Ca2F6Mg2O (space group Pmmn, no. 59) by HSE06 → calculated band gap 6.5 eV
vacancy-ordered double perovskite Cl6Cs2Sn, V_Cl^×, cell size N_atoms = 36 by HSE06@PBE (remark: doubtful) → total magnetization of the cell 1 Bohr magnetons
delafossite CuInO2 (space group R-3m, no. 166) by PBE → a 3.347 angstrom, c-axis lattice parameter 17.57 angstrom, ρ_calc 6.147 g/cm³, ⟨dNN⟩ 1.949 angstrom, shortest interatomic contact 1.863 angstrom; vs expt.: a = 3.292, c = 17.388 Å (diffraction)
MoS4W (space group C2/m, no. 12), 2D form, 2 layers thick by LDA → EA 4.4 eV
AlGaS3 (space group P-1, no. 2), S_Al^×, cell size N_atoms = 30 by PBE → average outward breathing displacement of the defect's nearest neighbours 0.102 angstrom, largest host-atom relaxation distance 0.347 angstrom
S4Se2Sn3, P_S (site 2 of 4) in a sheet, on 1 of 12 sublattice sites by HSE06 (remark: doubtful) → ionization energy 6.4 eV
FeMoPt2 (space group P4/mmm, no. 123) by PBEsol → elastic modulus C12 87.17 GPa, elastic modulus C13 180.9 GPa, elastic modulus C33 405.2 GPa, elastic modulus C44 156.8 GPa, maximum spin magnetic moment on a single atom 2.905 Bohr magnetons, polycrystalline Poisson's ratio ν (Hill average) 0.274
brookite O2Ti, (010) surface plane, t_film = 4.6 Å by LDA → ionization energy 8.4 eV; vs expt.: O2Ti (anatase, I41/amd): ionisation energy 7.3 eV (valence band maximum relative to vacuum)
Ge3N8Si3 (space group Pm, no. 6), C_N (site 3 of 8), on 1 of 16 sublattice sites by PBE+D3 → calculated largest spacing between adjacent energy levels near the Fermi level 2.712 eV, calculated ε(lowest unoccupied) − ε(highest occupied) 0.623 eV
ZrGeO4 (space group P21/c) by MACE-MPA-0 (machine-learned potential) → B0 208 GPa; vs expt.: ZrGeO4 (I41/a): bulk modulus 238 GPa
CoCu (space group P-6m2) by PET-OMat-S (machine-learned potential) → formation energy from the elements 0.2 eV/atom
AlCuTi2 (space group Pmmm, no. 47), (110) surface plane, t_film = 9.2 Å by PBEsol → electronic DOS in a window of about ±0.2 eV centered on the Fermi energy 1.082 states/eV per atom